- KLi2Sb (R3m): B3LYP calculated band gap E_g 1.44 eV
- AgGaSe2 (P3m1): HISS calculated band gap E_g 1.18 eV [experimental value: AgGaSe2 (I-42d): band gap = 1.83 eV]
- Al3P2As (P6_3mc), at the lattice parameters of Ga3P2As: HSE06+BSE n at 589 nm including e–h interaction 3.144
- ZrSiC2 (P63mc): EV93 directional harmonic mean hole mass ⟨1/m_h*⟩⁻¹ 0.286 m_e
- C15 TiCr2, (001) biaxial strain, ε = +1.5%: MACE-MPA-0 (machine-learned potential) min. optical phonon freq. at Γ (imag. as negative) 172.6 1/cm
- CsK3Ag2As2 (Pm): HLE16 one-third of the trace of the high-frequency dielectric tensor 5.120, direction-averaged n(0) 2.263
- Na2GaAlO4 (I-4): r²SCAN (remark: doubtful) directional harmonic mean hole mass ⟨1/m_h*⟩⁻¹ 2.928 m_e
- SrMg3SnN4 (Cm), (001) biaxial strain, ε_∥ = +2.25%, ε_⊥ = 0: r²SCAN (remark: without LO-TO splitting) highest phonon wavenumber at q = 0 (without LO–TO splitting) 687 1/cm